- Rb<sub>5</sub>H<sub>4</sub>Cl (I4/mmm, No. 139): PBE formation energy from the elements -0.46 eV atom⁻¹
- Ta (Im-3m, No. 229), substitutional W, sublattice concentration 1/32: PBE substitution energy E<sub>sub</sub> -0.19 eV
- VO2, (100) film, about 11 Å thick, with Se for the outermost O: vdW-DF2 total magnetic moment per atom 0.35 μB/atom
- Hf4C3N (Pm-3m), Ti substituting for Hf (next to 6 C), 1 in 16: r2SCAN cell parameter a 4.587 Å, mean distance between the dopant and its 6 nearest neighbours 2.260 Å, volume change per atom -1.073 %
- bct In(001), film thickness 11.4 Å: r2SCAN (remark: doubtful) average DOS within approximately ±0.2 eV of the Fermi level 0.585 states/eV per atom
- cubic SrTiO3 (Pm-3m): PBE average volume per atom 12.2 A^3/atom; vs experiment: volume = 11.85 Å³/atom (diffraction)
- AgAlSe<sub>2</sub> (I2<sub>1</sub>2<sub>1</sub>2<sub>1</sub>, No. 24), Ag-site Hg, -1.5% biaxial strain in the (100) plane, 1/8 doping: PET-MAD-S 1.6 (machine-learned potential) substitution energy E<sub>sub</sub> 0.75 eV
- InGaP<sub>2</sub>(11-20) (P3m1, No. 156), film thickness 4.0 Å: PBE calculated electronic band gap 1.93 eV; vs experiment: bulk InGaP2 (alloy, F-43m): band gap = 1.9 eV (295 K)
- SbSBr (Pnma): PBE+D4 calculated electronic band gap 1.61 eV; vs experiment: optical gap = 2.2 eV (approximate, light absorption)
- InGaAlAs<sub>3</sub>(11-20) (P3m1, No. 156), film thickness 4.1 Å: revTPSS ionisation energy 5.35 eV
- BiTaSe<sub>4</sub> (Cm, No. 8), 2D sheet, 2-layer slab: LDA average DOS within approximately ±0.2 eV of the Fermi level 0.274 states/eV per atom
- Au5CoSn6 (P-3m1): r2SCAN average DOS within approximately ±0.4 eV of the Fermi level 0.410 states/eV per atom
- Cd<sub>2</sub>Sn<sub>4</sub>S<sub>3</sub>Se<sub>3</sub> (P2/m, No. 10): HSE06 calculated electronic band gap 0.39 eV
- MoO3 (Pm-3m), neutral O vacancy, 32-atom cell, O-rich: r2SCAN energy of formation 1.79 eV
- Ag2ZnSiO4 (Pc): r2SCAN cell parameter a 5.469 Å, lattice parameter b 5.465 Å, cell parameter along the c axis 8.777 Å, density 5.955 g/cm^3, average nearest-neighbor distance ⟨d<sub>NN</sub>⟩ 1.848 Å, lattice parameter β (conventional cell) 127.5 deg; vs experiment: a = 5.42 Å (powder X-ray diffraction, on the paper's own axes)
- Ca<sub>3</sub>TiCBi<sub>2</sub> (P-6m2, No. 187), Bi-site S, sublattice concentration 1/8: PBE average DOS within approximately ±0.4 eV of the Fermi level 0.667 states/eV per atom
- corundum-type Rh<sub>2</sub>O<sub>3</sub>(0001), film thickness 4.7 Å: PBE average nearest-neighbor distance ⟨d<sub>NN</sub>⟩ 1.955 Å, distance between the top and bottom atomic planes of the slab 2.484 Å, smallest interatomic separation 1.933 Å
- Mg<sub>4</sub>SeTe<sub>3</sub> (P-4m2, No. 115), Se-site Cl, sublattice concentration 1/4: PBEsol+D3(BJ) (remark: doubtful) net magnetic moment of the simulation cell (spin only) 0.095 Bohr magnetons, largest atomic spin magnetic moment 0.012 Bohr magnetons
- NaLiY<sub>2</sub>Se<sub>4</sub> (C2/m, No. 12): PBEsol smallest interatomic separation 2.828 Å
- InTe(100) (C2/m, No. 12), film thickness 11.5 Å: PW91 vacuum work function 4.17 eV
- CdMgCl4 (No. 13), ultrathin sheet, 1 monolayer: PBE0@PBE ionisation energy 9.33 eV
- TaTi3Si4 (Pmmm), Zr substituting for Ti (site 2 of 3), 1 in 12: r2SCAN cell parameter a 3.613 Å, lattice parameter b 4.412 Å, cell parameter along the c axis 7.540 Å, mean distance between the dopant and its 12 nearest neighbours 2.868 Å, volume change per atom 1.678 %
- Sn<sub>3</sub>GeO<sub>8</sub> (P2/m, No. 10), neutral Li interstitial, 24-atom simulation cell, with respect to the elemental phases: PBEsol (remark: doubtful: it includes the strain energy of another functional's geometry) energy of formation -1.35 eV
- AgSnSe<sub>2</sub> (R-3m, No. 166): revPBE+SOC average DOS within approximately ±0.4 eV of the Fermi level 0.260 states/eV per atom
- In<sub>2</sub>TeSe (R3m, No. 160): PBE+D4 (remark: doubtful: it includes the strain energy of another functional's geometry) formation energy from the elements -0.36 eV atom⁻¹
- AlB<sub>2</sub>N<sub>3</sub>(100) (Imm2, No. 44), film thickness 8.2 Å: HSEsol ionisation energy 6.63 eV
- Li<sub>2</sub>O(110) (Fm-3m, No. 225), film thickness 4.9 Å: HSE06@PBE calculated direct gap E<sub>g</sub>,dir 4.598 eV
- ScAlN2 (P4/mmm), neutral N vacancy (next to 2 Al and 4 Sc), 32-atom cell: LDA calculated width of the largest electronic gap close to E<sub>F</sub> 0.244 eV, calculated energy gap between occupied and unoccupied states 0.000 eV
- orthorhombic TiNiSi, Si-site Ga, 12.5% Ga doping: PBEsol cell parameter a 6.106 Å, lattice parameter b 3.636 Å, cell parameter along the c axis 6.980 Å, mean distance between the dopant and its 9 nearest neighbours 2.504 Å, volume change per atom 0.875 %
- SnGe<sub>2</sub> (P-3m1, No. 164): PBEsol average DOS within approximately ±0.4 eV of the Fermi level 0.082 states/eV per atom
- calcite-type FeBO<sub>3</sub> (R-3c, No. 167): LDA (remark: not the ground state) average DOS within approximately ±0.4 eV of the Fermi level 0.750 states/eV per atom, degree of spin polarisation around E<sub>F</sub> -39.04 %, largest atomic spin magnetic moment 3.397 Bohr magnetons; vs experiment: ordered moment = 4.7 μB (for Fe, at 77 K)
- PtNiCuAl<sub>3</sub> (R3m, No. 160), Ni-site Fe, sublattice concentration 1/4: r2SCAN+rVV10 average DOS within approximately ±0.4 eV of the Fermi level 0.457 states/eV per atom, degree of spin polarisation around E<sub>F</sub> -11.24 %, net magnetic moment of the simulation cell (spin only) 3.673 Bohr magnetons, largest atomic spin magnetic moment 3.178 Bohr magnetons